| Crystal | Space group | Case | Theory | Remark | Highest zone-center phonon frequency [cm⁻¹] | observed |
|---|---|---|---|---|---|---|
| monoclinic Pb3SSeTe | No. 8 | - | PET-OMAD-S (machine-learned potential) | without LO-TO splitting | 167 | - |
| 2H-germanium | - | +1% strain applied along the [11-20] axis | SCAN | without LO-TO splitting | 294 | unstrained Ge (4-layer polytype, P63/mmc): highest zone-centre phonon 299 cm⁻¹ (powder, Raman) |
| PtAl2 | I4/mmm | -1% biaxial strain in the (001) plane | PET-OMat-S (machine-learned potential) | without LO-TO splitting | 425 | - |
| tetragonal FeLiP | No. 129 | +3% strain applied along the [001] axis | DFT (PBEsol) | without LO-TO splitting | 422 | - |
| orthorhombic ordered Ge0.5Sn0.5O2 | No. 65 | +3% strain along [010], no Poisson relaxation | rigid-ion Morse (force field) | without LO-TO splitting | 879 | - |
| trigonal In4TeSeS2 | No. 156 | - | DFT-LDA | without LO-TO splitting | 272 | - |
| cubic ScTe (scandium monotelluride) | No. 225 | - | r2SCAN meta-GGA | without LO-TO splitting | 199 | - |
| trigonal IrSe2 (iridium diselenide) | No. 164 | +1.2% (0001) biaxial strain | PBE+D3(BJ) | without LO-TO splitting | 216 | - |
| cubic lanthanum aluminum oxide | - | +1.5% (111) biaxial strain | DFT (PBE) | without LO-TO splitting | 624 | - |
| rhombohedral LiAsO3 (lithium metaarsenate) | No. 167 | - | MACE-MPA-0 (machine-learned potential) | without LO-TO splitting | 805 | - |
| CuPt-ordered Ga0.5Al0.5As | - | +2.4% strain applied along the [0001] axis | DFT (PBEsol) | without LO-TO splitting | 350 | - |
| tetragonal Cd4YAsO4 | No. 123 | - | DFT (PBE) | without LO-TO splitting | 444 | - |
| trigonal AlGaInP3 | No. 156 | - | PET-MAD-S 1.6 (machine-learned potential) | without LO-TO splitting | 439 | - |
| wurtzite lithium bromide | - | - | PBE+D3 | without LO-TO splitting | 358 | LiBr (Fm-3m): highest zone-centre phonon 170 cm⁻¹ (film, far-infrared transmission) |
| hexagonal MnFe7 | No. 187 | - | MEAM (force field) | without LO-TO splitting | 256 | - |
| monoclinic Zn2HgCdS4 | No. 8 | - | AM05 | without LO-TO splitting | 325 | - |
| monoclinic In2Al3P3Sb2 | No. 8 | - | PET-OMAD-S (machine-learned potential) | without LO-TO splitting | 410 | - |
| Sc3TiN4 | Pm-3m | - | DFT (PBEsol) | without LO-TO splitting | 570 | - |
| cubic InMg2Mn | No. 225 | - | MACE-MPA-0 (machine-learned potential) | without LO-TO splitting | 190 | - |
| monoclinic CuAsCl4 | No. 12 | - | PET-OMat-S+D3(BJ) (machine-learned potential) | without LO-TO splitting | 277 | - |
| rhombohedral Zn2AsI | No. 160 | - | DFT-LDA | without LO-TO splitting | 276 | - |
| cubic HfMg4SiO8 | No. 216 | - | DFT-LDA | without LO-TO splitting | 863 | - |
| GaN (gallium(III) nitride) | - | -2% (0001) biaxial strain | PET-MAD-S 1.6 (machine-learned potential) | without LO-TO splitting | 703 | unstrained GaN (P63mc): highest zone-centre phonon 692 cm⁻¹ (300 K, inelastic x-ray scattering) |
| rhombohedral Zr4S4SeTe3 | No. 160 | - | PET-MAD-S 1.6 (machine-learned potential) | without LO-TO splitting | 313 | - |